{"compound": "La4PTe3", "space_group": "I4/mmm", "method": "HSE06 hybrid DFT", "density of electronic states g(E) within roughly 0.2 eV on either side of the Fermi level [states/eV per atom]": 0.409}
{"compound": "cubic perovskite TlMnF3", "system": "uniaxially strained by -1% along [001]", "observed": "unstrained TlMnF3 (Pm-3m): ordered moment = 4.9 μB (for Mn, neutron powder diffraction)", "method": "mBJ", "highest spin moment of any atom [Bohr magnetons]": 4.601}
{"compound": "MnFe6Co", "space_group": "P4/mmm", "system": "uniaxially strained by +0.75% along [001]", "method": "DFT (PBEsol)", "magnetic moment [μ_B/atom]": 2.00}
{"compound": "AgGaS2", "space_group": "P-4m2", "system": "on the lattice of AgGaSe2", "observed": "unstrained AgGaS2 (I-42d): shear modulus = 19 GPa, Young's modulus = 52 GPa", "method": "vdW-DF-cx", "VRH shear modulus G [GPa]": 18.18, "VRH Young's modulus [GPa]": 45.05, "C11 [GPa]": 61.06, "C12 [GPa]": 3.77, "C13 [GPa]": 19.43}
{"compound": "ScCoTiSi2", "space_group": "C2/m", "method": "vdW-DF2", "calculated bandgap [eV]": 0.00}
{"compound": "Hf4TiC5", "space_group": "R-3m", "method": "DFT-LDA", "density of electronic states g(E) within roughly 0.2 eV on either side of the Fermi level [states/eV per atom]": 0.153}
{"compound": "Y4TiP5", "space_group": "I4/m", "method": "vdW-DF2", "density of electronic states g(E) within roughly 0.2 eV on either side of the Fermi level [states/eV per atom]": 0.326}
{"compound": "ReCl6", "space_group": "P-31m", "method": "DFT-LDA", "density of electronic states g(E) within roughly 0.2 eV on either side of the Fermi level [states/eV per atom]": 0.776, "highest spin moment of any atom [Bohr magnetons]": 0.000}
{"compound": "W2HfS2Se2Te2", "space_group": "P3m1", "method": "HLE17", "density of electronic states g(E) within roughly 0.2 eV on either side of the Fermi level [states/eV per atom]": 0.421}
{"compound": "NbSnSSe3", "space_group": "Cm", "method": "rev-vdW-DF2", "density of electronic states g(E) within roughly 0.2 eV on either side of the Fermi level [states/eV per atom]": 0.402}
{"compound": "Pu4LaCo3", "space_group": "I4/mcm", "method": "r2SCAN meta-GGA", "remark": "doubtful", "lowest optical-branch frequency at the BZ center (negative for an imaginary mode) [cm⁻¹]": -50.07}
{"compound": "TaTiCo2", "space_group": "P4/mmm", "system": "-4.5% uniaxial strain along [001], other dimensions held", "method": "DFT (PBEsol)", "calculated bandgap [eV]": 0.00}
{"compound": "orthorhombic perovskite ScVO3", "system": "uniaxially strained by -0.5% along [010]", "method": "PBEsol+DMFT", "maximum long-time d-shell magnetic moment in the paramagnetic phase [Bohr magnetons]": 1.910, "largest instantaneous d-shell magnetic moment [Bohr magnetons]": 2.137}
{"compound": "Hf2MoGe2", "space_group": "P4/mbm", "method": "DFT (PBEsol)", "formation energy per atom [eV per atom]": -0.67}
{"compound": "BaMnO2", "space_group": "P3121", "method": "SevenNet-0 (machine-learned potential)", "lowest optical-branch frequency at the BZ center (negative for an imaginary mode) [cm⁻¹]": 48.70}
{"compound": "GeTa2C2Sn", "space_group": "I-4m2", "method": "PET-MAD-S 1.6 (machine-learned potential)", "remark": "doubtful: it relaxed to a cell whose proportions differ from the given one's by over 8%; without LO-TO splitting", "highest phonon wavenumber at q = 0 (without LO–TO splitting) [cm⁻¹]": 661}
{"compound": "CsPdO6Br", "space_group": "P312", "system": "biaxial ε_∥ = +2.25%, (11-20) plane", "method": "HLE17", "calculated lowest direct bandgap [eV]": 1.720}
{"compound": "NaAs3O4I2", "space_group": "Amm2", "method": "DFT (PBEsol)", "average volume per atom [Å3/atom]": 17.4}
{"compound": "Na2CN2", "space_group": "C2/m", "system": "+1% biaxial strain in the (001) plane", "method": "DFT (PBEsol)", "m_h* (harmonic average over directions) [m_0]": 2.593, "energy difference ΔE with respect to the unstrained lattice [meV atom⁻¹]": 0.531, "mean biaxial stress (tension positive) [GPa]": 0.768}
{"compound": "La4SiGe3", "space_group": "Cm", "method": "DFT (PBEsol)", "K_0 [GPa]": 69}
{"compound": "Sc4AgNi2Li", "space_group": "R-3m", "method": "DFT-LDA", "remark": "doubtful: it includes the strain energy of another functional's geometry", "formation energy per atom [eV per atom]": -0.26}
{"compound": "Hf2NbSnS8", "space_group": "P2/m", "method": "HSE06+D3(BJ)", "average volume per atom [Å3/atom]": 20.5}
{"compound": "AgCu2Al4", "space_group": "R-3m", "system": "4 GPa", "method": "r2SCAN meta-GGA", "average volume per atom [Å3/atom]": 14.3}
{"compound": "SnSi5", "space_group": "P2/c", "system": "in the unit cell of GeSi5", "method": "SCAN0", "calculated bandgap [eV]": 1.39}